PET-MAD-S 1.6 (machine-learned potential) gives copper(II) sulphide (space group F-43m) a bulk modulus of 94 GPa.
optB88-vdW predicts that manganomanganic oxide (space group Fdd2) (uniaxial [001] strain of -0.8%) has a largest spin moment on one atom of 4.163 μB. When unstrained Mn3O4 (hausmannite, I41/amd) is measured, the ordered moment is 4.34 μB (for Mn, 4.7 K, tetrahedral A site).
DFT (LDA) gives LiAuSb (space group P4/nmm) a density of states at the Fermi level of 0.463 states/eV per atom.
DFT-PBE predicts that rutile tin(IV) oxide ((110)-plane biaxial strain: +1.2%) has a calculated smallest direct gap of 0.404 eV. Experimentally, unstrained SnO2 (rutile, P42/mnm) has a band gap of 3.6 eV (single crystal).
DFT-PBEsol predicts that MoAlN$_{2}$ (space group P-3m1) (pressure: 1.5 GPa) has a volume of 9 Å³ per atom.
DFT-PBE gives W$_{4}$NS (space group I-4m2) a density of 15.47 g/cm³, a mean distance to the nearest neighbour of 2.226 Å, a lattice constant a of 4.588 Å, a lattice constant c of 7.971 Å and a mean distance from the N site to its 6 nearest neighbours of 2.260 Å.
PBE+U predicts that V$_{2}$WBa$_{3}$O$_{9}$ (space group P6$_{3}$/mmc) has a formation energy of -2.9 eV per atom.
PET-OMat-S (machine-learned potential) predicts that lanthanum platinum bismuthide (space group F-43m) (keeping the LuPtBi lattice) has a lowest optical phonon at the zone centre (negative if imaginary) of 119.2 cm⁻¹.
DFT-r2SCAN predicts that AuCu5Sn6 (space group P-3m1) (+0.75% uniaxial strain along [0001]) has a lattice constant a of 4.170 Å, a lattice constant c of 15.46 Å, a density of 8.751 g/cm³, a mean distance to the nearest neighbour of 2.626 Å, a shortest distance from Au to its first shell of neighbours of 2.711 Å and a longest distance from Au to its first shell of neighbours of 2.828 Å.
CHGNet 0.3.0 (machine-learned potential) gives SiGe5N8 (space group Pm) (+2.4% biaxial strain in the (001) plane, other dimensions held) an energy relative to the unstrained cell of 14.76 meV/atom and a mean in-plane stress, positive in tension of 7.546 GPa.
DFT-PBE predicts that Sn$_{4}$GeSi$_{3}$ (space group Pm) (uniaxial [010] strain of -2%) has a calculated band gap of 0.0 eV.
DFT-r2SCAN gives Co$_{3}$Zr$_{3}$Ge$_{2}$Si (space group P-6) a density of states within about 0.2 eV of the Fermi level of 0.413 states/eV per atom and a spin polarisation near the Fermi level of -6.67 %.
TPSS gives Pt$_{2}$VSi$_{3}$ (space group Pmc2$_{1}$) (under biaxial strain of +2.4% in the (001) plane, other dimensions fixed) a density of states within about 0.4 eV of the Fermi level of 0.385 states/eV per atom.
GW (G₀W₀@PBE) predicts that GaInTl$_{2}$Se$_{4}$ (space group I-42m) has a calculated band gap of 1.4 eV.
PET-MAD-S 1.6 (machine-learned potential) predicts that SnSiO$_{4}$ (space group Pmn2$_{1}$) ((100)-plane biaxial strain: -0.75%) has a volume of 10 Å³ per atom.
DFT-PBE predicts that VZn3 (space group Pm-3m) has a volume of 14 Å³ per atom. Experiment gives it a volume of 14.24 Å³/atom (diffraction).